First-principles data

RuIrSi4 (space group P4/mmm) / PBE / formation energy -0.36 eV per atom
CuBiO2 (space group Pnma) / MACE-MPA-0 (machine-learned potential) / bulk modulus 78 GPa
VWN2 (space group R-3m), external pressure of 10 GPa / PBE (remark: doubtful) / lattice constant a 2.825 Å / lattice constant c 16.11 Å / density 11.76 g/cm³ / mean distance to the nearest neighbour 2.089 Å / shortest distance from N to its first shell of neighbours 2.064 Å / longest distance from N to its first shell of neighbours 2.163 Å
2H-elemental silicon, +4.5% (0001) biaxial strain / rSCAN (remark: without LO-TO splitting) / highest zone-center phonon frequency 496 cm⁻¹ [measured: unstrained Si (4-layer polytype, P63/mmc): highest zone-centre phonon = 516 cm⁻¹ (powder, Raman at room temperature)]
CuGaS2 (space group P3m1), -3% biaxial strain in the (0001) plane / PBE+D3 / volume 18.3 Å³ per atom [measured: unstrained CuGaS2 (I-42d): volume = 18.75 Å³/atom (diffraction)]
HfZrSe2Te2 (space group Pm) / r2SCAN / density of states within about 0.2 eV of the Fermi level 0.154 states/eV per atom
RuCo4Cu (space group C2/m), -2.4% strain applied along the [100] axis / PBE / longest distance from Ru to its first shell of neighbours 2.560 Å / mean transverse strain 0.556 %
Nb2Mo2Se7Te (space group Pm) / GFN1-xTB (tight binding) (remark: doubtful: it relaxed to a cell whose proportions differ from the given one's by over 8%) / bulk modulus 56 GPa
Lu4AlNbO10 (space group Cc) / r2SCAN+D3(BJ) / hole mass (harmonic mean over directions) 4.390 m_e
Mg2GdYNi8 (space group R3m) / PBE+U / formation energy -0.38 eV per atom
MgPbS2 (space group P4/mmm) / PBE / formation energy -0.81 eV per atom
RuIrGeSi (space group P4mm), -1% (001) biaxial strain / optB88-vdW / density of states within about 0.2 eV of the Fermi level 0.471 states/eV per atom / mean Fermi velocity 4.990 10⁵ m/s / energy relative to the unstrained cell 2.685 meV/atom / mean in-plane stress, positive in tension -3.331 GPa
rhombohedral germanium monotelluride, external pressure of 4 GPa / HSE06 / computed smallest direct gap 0.626 eV
MnCo (space group P-6m2), +3% uniaxial strain along [0001], other dimensions held / r2SCAN / mean distance to the nearest neighbour 2.441 Å / shortest distance from Mn to its first shell of neighbours 2.441 Å / longest distance from Mn to its first shell of neighbours 2.460 Å
wurtzite mercuric telluride, using the CdTe cell parameters / PET-MAD-S 1.6+D3(BJ) (machine-learned potential) / bulk modulus 45 GPa [measured: unstrained HgTe (zincblende, F-43m): bulk modulus = 43 GPa]
FeMnNi2 (space group F-43m) / MACE-MPA-0 (machine-learned potential) (remark: not the ground state) / elastic constant C11 146.3 GPa / elastic constant C12 155.9 GPa / elastic constant C44 133.5 GPa